[CHGNet 0.3.0 (machine-learned potential)] KNbO3 (No. 221), under biaxial strain of +2% in the (001) plane: volume = 13.8 Å^3/atom; vs lab value: unstrained KNbO3 (P4mm): volume 12.98 Å³/atom (diffraction)
[PBE+D3(BJ)] PdRu3 (Pm-3m): volume = 13.7 Å^3/atom
[PBE+D3(BJ)] zinc-blende CdSe (F-43m): volume = 28.9 Å^3/atom; vs lab value: CdSe (P63mc): volume 28.05 Å³/atom (diffraction)
[PET-OMat-S+D3(BJ) (machine-learned potential)] Ga4S3Se (No. 156), under 2 GPa: volume = 21.1 Å^3/atom
[RPBE] AuCu6 (No. 166), [0001] axis strained uniaxially by -1%: volume = 13.6 Å^3/atom
[PET-OMAD-S (machine-learned potential)] Mo3Nb3W (No. 160), under biaxial strain of +3% in the (0001) plane: volume = 17.4 Å^3/atom
[PBE+U] BaSr2V6O15 (C2): volume = 12.6 Å^3/atom
[WC] NiRu5 (No. 164): volume = 13.1 Å^3/atom
[DFT-PBEsol] O8PbSiTi2 (No. 156), under 2 GPa: volume = 23.7 Å^3/atom
[DFT-PBEsol] Ca2O4Si (No. 14), [100] axis strained uniaxially by -4.5%: volume = 13.2 Å^3/atom; vs lab value: unstrained Ca2O4Si (P21/c): volume 12.38 Å³/atom (diffraction)
[DFT-PBE] 2H-AsGa: volume = 24.0 Å^3/atom; vs lab value: AsGa (F-43m): volume 22.59 Å³/atom (diffraction)
[PET-OMat-S (machine-learned potential)] CGeSiSn (No. 25): volume = 18.8 Å^3/atom
[PET-OMat-S (machine-learned potential)] zinc-blende CdS (No. 216), [001] axis strained uniaxially by -2%: volume = 26.1 Å^3/atom; vs lab value: unstrained CdS (F-43m): volume 24.81 Å³/atom (diffraction)
[DFT-PBE] Hf3N2 (R3m), -0.75% biaxial strain in the (0001) plane: volume = 13.8 Å^3/atom
[DFT-PBE] As2Ga3P (No. 8), [001] axis strained uniaxially by +2.4%: volume = 23.0 Å^3/atom
[DFT-PBE] Co9Cu (No. 38): volume = 11.0 Å^3/atom
[SevenNet-0 (machine-learned potential)] GeO6Si2 (No. 21): volume = 14.9 Å^3/atom
[DFT-PBEsol] fluorite TiO2 (Fm-3m): volume = 9.1 Å^3/atom; vs lab value: TiO2 (P42/mnm): volume 10.39 Å³/atom (300 K, diffraction)
[DFT-PBEsol] cubic O3PbTi: volume = 12.0 Å^3/atom; vs lab value: O3PbTi (P4mm): volume 12.67 Å³/atom (158 K, diffraction)
[MACE-MPA-0 (machine-learned potential)] AsBiCa4 (No. 107): volume = 30.7 Å^3/atom
[DFT-PBEsol] B2 ZrRu (Pm-3m): volume = 16.9 Å^3/atom; vs lab value: volume 17.16 Å³/atom (diffraction)
[MACE-MPA-0 (machine-learned potential)] Mo4N3 (No. 139): volume = 11.2 Å^3/atom
[DFT-PBEsol] Zn2GaAl3O8 (R-3m): volume = 9.7 Å^3/atom
[PBE+D3(BJ)] Al3B5Sb8 (No. 6): volume = 20.8 Å^3/atom